First-principles data

| Compound | Symmetry | System | Functional | Remark | Result | expt. |
|---|---|---|---|---|---|---|
| AlZnIr$_2$ | Pm$\bar{3}$m, #221 | - | r²SCAN | - | calculated density 14.68 g/cc; mean NN distance 2.584 Å; lattice constant a 5.998 Å | - |
| TiHf$_3$Se$_7$Te | P3m1, #156 | lattice fixed to that of Hf$_3$ZrSe$_7$Te | r2SCAN+rVV10 | - | mean NN distance 2.667 Å; ⟨d⟩ from the Ti site to its 6 NNs 2.689 Å | - |
| Pd$_5$Ag | C2/m, #12 | - | MACE-MPA-0 (machine-learned potential) | - | formation energy per atom -0.01 eV per atom | - |
| hexagonal WO$_3$ | P6/mmm, #191 | - | MS-PBEl | - | average electron effective mass 0.26 m_0 | WO3 (P21/c): electron mass = 0.9 m_e (298 K, approximate value) |
| CuYO$_3$ | Pbcm, #57 | - | PBEsol | - | volume per atom 11.9 Å³ per atom | - |
| CsRb$_4$I$_5$ | Immm, #71 | - | PET-OMat-S+D3(BJ) (machine-learned potential) | - | incompressibility 11 GPa | - |
| MgYAsO | P4/nmm, #129 | - | PBEsol | - | calculated density 4.720 g/cc; mean NN distance 2.443 Å; lattice constant a 4.034 Å; cell parameter along the c axis 8.829 Å; ⟨d⟩ from the Mg site to its 8 NNs 2.741 Å | - |
| Mo8Pd | I4/mmm | - | SevenNet-0 (machine-learned potential) | - | incompressibility 238 GPa | - |
| Ga$_2$Co$_2$Yb | I4/mmm, #139 | - | LDA | - | volume per atom 15.0 Å³ per atom | - |
| Co6HfGe4 | P-6m2 | - | PET-OMat-S (machine-learned potential) | - | lowest optical phonon frequency at Γ (imaginary shown as negative) 68.82 1/cm | - |
| AlHgY$_2$ | P4/mmm, #123 | - | MS1 | - | volume per atom 24.5 Å³ per atom | - |
| HfCaN$_2$ | I4$_1$/amd, #141 | lattice fixed to that of CaTiN$_2$ | HSE06 | - | computed electronic band gap 0.60 eV | - |
| β-MoGe$_2$ | I4/mmm, #139 | (100) plane strained biaxially by +1.2% | PET-OMat-S (machine-learned potential) | - | volume per atom 15.6 Å³ per atom | unstrained MoGe2 (Pnma): volume = 15.65 Å³/atom (diffraction) |
| C$_{12}$H$_{12}$S$_4$ | P2$_1$/c, #14 | 8 GPa | rVV10 | doubtful: the cell isn't fully relaxed; without LO-TO splitting | maximum zone-center phonon frequency (no LO-TO splitting) 3082 1/cm | - |
| Al$_3$WTi$_2$Sc$_2$ | I$\bar{4}$m2, #119 | - | PET-OMat-S (machine-learned potential) | without LO-TO splitting | maximum zone-center phonon frequency (no LO-TO splitting) 340 1/cm | - |
| CoHfLiGe | F$\bar{4}$3m, #216 | - | MACE-MPA-0 (machine-learned potential) | without LO-TO splitting | maximum zone-center phonon frequency (no LO-TO splitting) 491 1/cm | - |
| Li3N | P6/mmm | - | PBEsol | doubtful: two programs disagree under PBEsol | lowest optical phonon frequency at Γ (imaginary shown as negative) -84.49 1/cm | - |
| C4H6N2Te2Ge | Pmmn | at 1 GPa | GW (G0W0 from HSE06) | - | computed electronic band gap 4.89 eV | - |
| C12F8N4S2 | C2/m | at 1.5 GPa | HSE06+D3(BJ) | - | computed E$_g$^dir 1.367 eV | - |
| GdH3 | P63/mmc | -1% biaxial strain in the (0001) plane | PBEsol+SOC | - | computed electronic band gap 0.00 eV | GdH3 (P-3c1): optical gap = 2.55 eV (at an unstated temperature, by optical transmission, on a film) |
| Al$_2$Ga$_2$InP$_5$ | C222, #21 | - | SevenNet-l3i5 (machine-learned potential) | - | formation energy per atom -0.47 eV per atom | - |
| ZnPd$_4$Co | P4/mmm, #123 | 6 GPa | PBEsol | - | electronic density of states near the Fermi level (within about 0.2 eV) 0.748 states/eV per atom; spin polarization ratio near the Fermi energy -52.43 %; maximum local spin moment 2.005 μB; E$_{MAE}$ (easy axis > 0) -0.061 meV/atom; MCA energy density (+ easy axis, − easy plane) -0.743 MJ/m³; element-resolved orbital moment for the most magnetic element 0.099 μB | - |
| Sc3In3WO12 | R3 | - | r²SCAN | - | volume per atom 11.9 Å³ per atom | - |
| Zr2CoAs2 | P63/mmc | - | SevenNet-l3i5 (machine-learned potential) | - | polycrystalline shear modulus in the Voigt-Reuss-Hill approximation 53.51 GPa; Young's modulus (Voigt–Reuss–Hill average) 143.7 GPa; C$_{11}$ 237.6 GPa; C$_{12}$ 123.5 GPa; C$_{13}$ 129.2 GPa; C$_{33}$ 161.2 GPa | - |
| ScSiSe$_3$ | P$\bar{3}$1m, #162 | - | rVV10 | - | incompressibility 32 GPa | - |
| Al$_6$MnGe$_2$ | P$\bar{6}$2m, #189 | - | PBEsol+DMFT | - | highest long-lived on-site d-electron moment in the paramagnetic (PM) phase 0.515 μB; largest instantaneous d-shell magnetic moment 1.905 μB; quasiparticle mass enhancement 1/Z 1.544 | - |
| MnNi15 | Pm-3m | on the lattice of MnFe15 | r²SCAN | doubtful: a control may not isolate what it is meant to, or may not be quite as described | magnetization M 0.85 μB/atom | - |
| tetragonal PbCsBr$_3$ | - | uniaxial [100] strain of -1% | rSCAN | - | computed electronic band gap 2.22 eV | - |
| CaCoF5 | C2/m | -2% biaxial strain in the (001) plane | PBEsol | - | magnetization M 0.00 μB/atom | - |
| CdBeSi$_2$As$_4$ | I$\bar{4}$, #82 | - | HSE06 | - | computed E$_g$^dir 1.869 eV | - |
| CdMg$_2$BN$_3$ | P6$_3$/mmc, #194 | - | PBEsol | - | C$_{44}$ 17.39 GPa; Poisson's ratio (Hill) 0.385; longitudinal wave speed c$_L$ in a polycrystal 6.120 km/s; speed of sound (shear waves, polycrystal) 2.645 km/s; Debye temperature from elastic wave velocities 372.3 K | - |
| LiH$_3$O$_2$ | C2/m, #12 | (001) plane strained biaxially by +0.75% | HSE06+D3 | - | average electron effective mass 0.55 m_0 | - |